When Cd3Te2S in Imm2, orthorhombic is calculated with HSE06, the calculated energy band gap is 1.42 eV.

When Nb54F in P-4m2, tetragonal (treated as non-magnetic) is calculated with r2SCAN, the calculated energy band gap is 0.00 eV.

We ran r2SCAN on Ca7CrZr4O16 in Cm and found that its calculated energy band gap is 1.83 eV.

When trigonal FeGa2S4 is calculated with HSE06, the calculated energy band gap is 1.84 eV.

We ran HSE06 on LiSnP in R-3m, rhombohedral and found that its calculated energy band gap is 0.00 eV.

We ran HSE06 on ordered Mg0.5Zn0.5Se0.5S0.5 in Pna21, orthorhombic and found that its calculated energy band gap is 3.52 eV.

When Cd2ZnTe3 in Imm2, orthorhombic is calculated with HSE06, the calculated energy band gap is 1.66 eV.

When Cu2MoO4 in C2/c (no spin) is calculated with r2SCANh, the calculated energy band gap is 2.33 eV.

We ran HSE06 on CaTi2SnO6 in Amm2, orthorhombic and found that its calculated energy band gap is 2.99 eV.

We ran HSE06 on BaPbBi4Nb4O18 in Amm2 and found that its calculated energy band gap is 2.82 eV.

When SnSbTe3 in P21/m, monoclinic is calculated with HSE06, the calculated energy band gap is 0.00 eV.

We ran r2SCAN on Sr3SnO4 in Pmn21, orthorhombic and found that its calculated energy band gap is 2.63 eV.

When Cu3AlSe4 in I-42m, tetragonal is calculated with HSE06, the calculated energy band gap is 0.00 eV.

When Y36CrMo5O72 in P-1 is calculated with HSE06, the calculated energy band gap is 2.07 eV.

When Bi4GeTe7 in P-3m1, trigonal is calculated with HSE06 (remark: without spin-orbit coupling), the calculated energy band gap is 0.95 eV. Experimentally, it has a band gap of 0.21 eV (electrical resistivity).

We ran HSE06 on BaZnBe2O4 in P-62c and found that its calculated energy band gap is 4.38 eV.

We ran r2SCAN+rVV10 on La2CuTe4 in P21 and found that its calculated energy band gap is 0.00 eV.

We ran HSE06 on CuPtSbS3 in P212121 and found that its calculated energy band gap is 1.54 eV.

We ran HSE06 on mullite-type Bi2Fe4O9 and found that its calculated energy band gap is 3.59 eV. Measurements on it find a band gap of 2.1 eV (approximate value).

When Ag16Hg8CrSi7O32 in P1 is calculated with HSE06, the calculated energy band gap is 1.06 eV.

When fergusonite LaNbO4 is calculated with r2SCAN, the calculated energy band gap is 4.28 eV. In experiments on it, the optical gap is 4.35 eV (from a fit that allows for excitons, at an unstated temperature, by diffuse reflectance, on a powder).

When Th(TeO3)2 in P21/c, monoclinic is calculated with HSE06, the calculated energy band gap is 5.03 eV.

We ran r2SCANh on Cu4Al4(SO4)7(SeO4) in Cm, monoclinic and found that its calculated energy band gap is 3.45 eV.

When Cu2SiTeSe2 in Imm2, orthorhombic is calculated with HSE06, the calculated energy band gap is 0.94 eV.